Calculated properties

With GW (G₀W₀@PBEsol), we obtain for ordered Zr$_{0.5}$Ti$_{0.5}$O$_2$ (Cmmm, no. 65) (biaxially strained by -2.4% in the (100) plane) a calculated band gap of 3.67 eV. Experimentally, unstrained Zr0.5Ti0.5O2 (alloy, Pbcn) has a band gap of 3.65 eV (diffuse reflectance at room temperature).
Calculations on Ba2RuTaO6 (P4/mmm) (+2% biaxial strain in the (001) plane) with GGA-PBEsol yield a volume of 13.6 Å³ per atom.